Within HSE, a film, in (110) orientation, of AgAuScY (thickness ~10 Å, Cu replacing the outermost Ag atoms) is found to have a computed energy band gap of 0.0 eV.

Within r²SCAN, substitutional Hf on the Sc site in hexagonal Ti$_{3}$Sc in P6$_{3}$/mmc (1 out of 6) is found to have a lattice parameter a of 6.072 Å, a unit-cell edge length c of 4.713 Å, an average nearest-neighbor distance at the 12-coordinate dopant site of 2.992 Å and a ΔV$_{atom}$/V$_{atom}$ of -0.236 %.

Within r2SCAN+rVV10, the (1 1 0) face of monoclinic manganese gallate (MnGa$_{2}$O$_{4}$) in C2/m (11.5 Å thick) (remark: not the ground state) is found to have an E$_{vac}$ − E$_{VBM}$ of 4.5 eV.

Within SevenNet-0 (machine-learned potential), the (11-20) hexagonal ZnAu$_{3}$ surface in P-6m2 (7.3 Å thick) is found to have an E$_{surf}$ of 0.7 J/m2.

Hg substituting for Sb in La2CuSbS5 in Ima2 (1 in 4) was studied in PBEsol+D3(BJ), where its computed maximum bandgap in the neighbourhood of the Fermi energy equals 0.816 eV and its computed energy separation between the highest filled and lowest empty states equals 0.000 eV. Experiment gives undoped La2CuSbS5 (Ima2) a band gap of 2.06 eV.

trigonal Ba$_{3}$As$_{2}$S$_{8}$ in P-3m1 was studied in HSE, where its heat of formation equals -1.2 eV atom⁻¹.

Within r²SCAN, Co substituting for Bi in Bi2Si3O9 in P63/m (1 in 4) is found to have an energy of substitution of 2.4 eV.

Within GGA-PBEsol, a film, in (100) orientation, of Ir$_{8}$Fe$_{3}$ (≈8-Å-thick layer, film plane {510} in the underlying cubic frame, outermost Ir exchanged for Pt) is found to have an electronic density of states near the Fermi level (within about 0.2 eV) of 1.290 states/eV per atom, a spin polarization near the Fermi level of -3.50 % and a largest single-site spin moment (m$_{max}$) of 2.673 μB.

A neutral Y-site vacancy (site 3 of 3) in monoclinic Y$_{5}$S$_{6}$ in C2/m (33-atom supercell, S-rich conditions) was studied in r2SCAN+SOC (remark: doubtful: it includes the strain energy of another functional's geometry), where its formation energy E$_{f}$ equals -3.1 eV.

Cu4Tl3InTe8 in C2 was studied in GGA-PBEsol, where its heat of formation equals -0.1 eV atom⁻¹.

Within HSE, the (0 1 0) orthorhombic Ir$_{5}$Ta surface in Cmmm (17.4 Å thick) is found to have a computed energy band gap of 0.0 eV.

A neutral C-site vacancy in rhombohedral Cr$_{2}$Ti$_{3}$C$_{2}$N$_{3}$ in R-3m (40-atom supercell, elemental reference states) was studied in r²SCAN, where its formation energy E$_{f}$ equals 1.2 eV.

Within r²SCAN, substitutional Na on the Ge site in alpha-germanium telluride in R3m (1 out of 16) is found to have a lattice parameter a of 4.187 Å, an average nearest-neighbor distance at the 6-coordinate dopant site of 3.119 Å and a ΔV$_{atom}$/V$_{atom}$ of -0.252 %.

Within GGA-PBEsol, the (1 0 0) monoclinic Al$_{2}$GaTi$_{3}$ surface in C2/m (8.4 Å thick) is found to have an E$_{surf}$ of 2.3 J/m2.

Within GGA-PBEsol, the (11-20) rhombohedral Ti$_{4}$C$_{3}$Bi surface in R-3m (7.9 Å thick) is found to have a work function Φ of 3.7 eV.

Within r²SCAN, the (11-20) trigonal Nb$_{2}$Na$_{2}$Se$_{3}$S surface in P3m1 (7.0 Å thick) is found to have a work function Φ of 3.7 eV.

Within OFR2, the (1 0 0) tetragonal ScTe$_{4}$ surface in P4/mcc (12.6 Å thick) is found to have an electron affinity χ of 4.6 eV.

Within SOGGA, a neutral Si interstitial in Sc2SiS in Cmcm (32-atom cell) is found to have an electronic density of states near the Fermi level (within about 0.4 eV) of 0.496 states/eV per atom.

Within HISS, a neutral Ca-site vacancy (16-fold site) in rhombohedral Zn$_{8}$PtCa$_{3}$ in R-3m (cell size N$_{atoms}$ = 48) is found to have an electronic density of states near the Fermi level (within about 0.4 eV) of 0.325 states/eV per atom.

Within r²SCAN, the (1 0 0) tetragonal SnInCu$_{2}$Pd$_{2}$ surface in I4mm (5.6 Å thick) is found to have a mean nearest-neighbour distance of 2.616 Å, a vertical distance between the film's topmost and bottommost nuclei of 3.960 Å and a shortest nearest-neighbor distance of 2.539 Å.

Within optB88-vdW, a neutral Al-site vacancy (site 1 of 4) in monoclinic Al$_{4}$GaIn$_{3}$As$_{8}$ in Pm (cell size N$_{atoms}$ = 32) (remark: doubtful: the moment doesn't fit the electron count, so bands are partly filled on this k-mesh) is found to have a net spin magnetic moment per cell of 1.102 μB and a largest single-site spin moment (m$_{max}$) of 0.466 μB.

A neutral Sn vacancy in PdSnS in P213 (24-atom cell) was studied in GGA-PBEsol, where its computed energy separation between the highest filled and lowest empty states equals 0.000 eV.

A neutral In-site vacancy (site 2 of 2) in rhombohedral PbIn$_{2}$CaBr$_{6}$ in R3 (cell size N$_{atoms}$ = 30) was studied in r²SCAN, where its computed maximum bandgap in the neighbourhood of the Fermi energy equals 1.817 eV and its computed energy separation between the highest filled and lowest empty states equals 0.541 eV.

Within SCAN, the (0 1 0) orthorhombic SnPb$_{2}$S$_{3}$ surface in Imm2 (8.8 Å thick) is found to have an electron affinity χ of 3.4 eV.

Within DFT-LDA, the (1 0 0) tetragonal Sn$_{2}$Ti$_{2}$Sc$_{2}$O surface in I4/mmm (8.2 Å thick) is found to have an electronic density of states near the Fermi level (within about 0.2 eV) of 1.209 states/eV per atom.

tetragonal GaPdY$_{2}$ in P4/mmm was studied in HSE, where its electronic density of states near the Fermi level (within about 0.2 eV) equals 0.476 states/eV per atom and its mean carrier speed at the Fermi energy equals 5.140 10⁵ m/s.

triclinic GaAlAg$_{2}$SSe$_{3}$ in P1 was studied in GGA-PBEsol, where its lowest photon energy hν with α ≥ 10 μm⁻¹ equals 2.259 eV, its reflectivity at 589 nm equals 29.40 %, its index of refraction n for 589 nm light equals 3.339, its Im(ñ) at 589 nm equals 0.301, its index of refraction n for 193 nm light equals 1.981 and its Im(ñ) at 193 nm equals 2.061.

Substitutional Fe on the Ga site in MAX-phase niobium gallium carbide (Fe doping level: 12.5%) was studied in HSEsol, where its electronic density of states near the Fermi level (within about 0.4 eV) equals 0.306 states/eV per atom, its spin polarization near the Fermi level equals 3.08 % and its largest single-site spin moment (m$_{max}$) equals 3.321 μB.

A neutral Ti interstitial in Ba2TiNbO6 in Fm-3m (40-atom cell, from the pure elements) was studied in HSE (remark: doubtful: it includes the strain energy of another functional's geometry), where its formation energy E$_{f}$ equals 5.4 eV.

Within MS-B86bl, monoclinic La$_{2}$Ba$_{2}$SiGe$_{3}$ in Cm (remark: doubtful: it includes the strain energy of another functional's geometry) is found to have an excess enthalpy over a mechanical mixture of Cmcm BaLaSi$_{2}$ and Cmcm BaLaGe$_{2}$ of 5.881 meV per atom.

tetragonal Ta$_{2}$VHfGe$_{2}$ in I4mm was studied in GGA-PBEsol, where its elastic modulus C$_{33}$ equals 328.0 GPa, its elastic modulus C$_{44}$ equals 34.16 GPa and its Poisson's ratio (Hill) equals 0.395.

Substitutional Cl on the S site (site 1 of 3) in trigonal InTi$_{3}$S$_{6}$ in P-3m1 (1 out of 24) was studied in DFT-LDA (remark: doubtful: it includes the strain energy of another functional's geometry), where its energy of substitution equals -0.4 eV.